## ordered Sn<sub>0.875</sub>Si<sub>0.125</sub> [P3m1], biaxial ε<sub>∥</sub> = +1.5%, (10-10) plane
r²SCAN results
volume: 34.0 Å³/atom

## Au7In3 [C2]
PBEsol results
density of states within about 0.2 eV of the Fermi level: 0.283 states/eV per atom

## SrCaH4 [Pmn21]
PBEsol+D3(BJ) results
mean electron effective mass: 0.89 m_e

## ordered Hf<sub>0.5</sub>Zr<sub>0.5</sub> [P-6m2]
MACE-MPA-0 (machine-learned potential) results
volume: 23.0 Å³/atom

## GeSi<sub>2</sub>O<sub>6</sub> [C222]
LDA results
calculated band gap: 4.14 eV

## ZrWCB [R3m], applied [0001]–[1-100] shear of +2.25%
rSCAN results
density of states within about 0.2 eV of the Fermi level: 0.383 states/eV per atom
mean Fermi velocity: 4.699 10⁵ m/s

## CuPt-ordered In2SbAs [R3m]
PBEsol results
density: 5.635 g/cm³
mean distance to the nearest neighbour: 2.686 Å
lattice constant a: 4.460 Å
lattice constant c: 21.88 Å
shortest distance from In to another atom: 2.636 Å

## intermetallic YPdZnAl [F-43m]
MACE-MPA-0 (machine-learned potential) results
volume: 18.4 Å³/atom

## bismuth vanadium oxide BiVO<sub>4</sub> [P-4m2]
PBEsol results
remark: doubtful: it includes the strain energy of another functional's geometry
formation energy: -1.48 eV/atom

## intermetallic PtNiCu<sub>2</sub> [C2/m], under an applied pressure of 3 GPa
EAM (force field) results
lowest optical phonon at the zone centre (negative if imaginary): 101.4 cm⁻¹

## intermetallic LiPtCu [Imma]
SevenNet-0 (machine-learned potential) results
remark: without LO-TO splitting
highest zone-center phonon frequency: 328 cm-1

## ordered In<sub>0.5</sub>Ga<sub>0.5</sub>N [P-4m2], biaxial ε<sub>∥</sub> = -1%, (001) plane
HSE06@PBE results
calculated band gap: 1.16 eV
experiment: In0.5Ga0.5N (alloy, wurtzite, P63mc): band gap 1.75 eV (film, 295 K, optical absorption)

## BC<sub>2</sub>N [P222<sub>1</sub>], biaxial ε<sub>∥</sub> = -0.8%, (010) plane
r²SCAN results
remark: doubtful: it includes the strain energy of another functional's geometry
energy relative to the unstrained cell: 3.469 meV/atom

## AgAl3 [C2/m], started as C2/m
MACE-MPA-0 (machine-learned potential) results
volume: 16.6 Å³/atom

## rubidium cobalt fluoride RbCo<sub>2</sub>F<sub>6</sub> [Imma]
PBE+U results
lattice constant a: 7.362 Å
lattice constant b: 7.398 Å
lattice constant c: 10.28 Å

## lutetium iron oxide Lu<sub>2</sub>FeO<sub>4</sub> [Cmce]
PBE+U results
net magnetic moment: 0.00 μB/atom

## cubic SrTiO<sub>3</sub>, under an applied pressure of 5 GPa
rigid-ion Morse (force field) results
volume: 11.7 Å³/atom
experiment: SrTiO3 (Pm-3m) at ambient pressure: volume 11.85 Å³/atom (diffraction)

## Ti4SSeTe6 [Pm]
rev-vdW-DF2 results
density of states within about 0.4 eV of the Fermi level: 0.642 states/eV per atom

## tetragonal PbTiO3 [P4mm], on the lattice of BaTiO3
PBEsol results
mean distance to the nearest neighbour: 2.018 Å
mean distance from the Pb site to its 12 nearest neighbours: 2.854 Å

## AlB<sub>2</sub>N<sub>3</sub> [R32], under an applied pressure of 1 GPa
rVV10 results
change in volume: -3.041 %

## NiAs-type BaO [P63/mmc], -2.4% uniaxial strain along [1-100], other dimensions held
HSE06@PBE results
calculated band gap: 3.94 eV
experiment: unstrained BaO (cubic, Fm-3m): band gap 3.8 eV (300 K)

## Pb2BiNbO6 [P4/mmm]
PBEsol results
density of states within about 0.2 eV of the Fermi level: 0.199 states/eV per atom

## Cu2O [Pn-3m], -1.5% uniaxial strain along [111]
HSEsol results
calculated smallest direct gap: 2.035 eV
experiment: unstrained Cu2O (Pn-3m): band gap 2.0 eV (0 K)

## cesium lithium niobium oxide CsLiNb<sub>2</sub>O<sub>6</sub> [P4/mmm]
PBE results
remark: doubtful: it includes the strain energy of another functional's geometry
formation energy: -2.32 eV/atom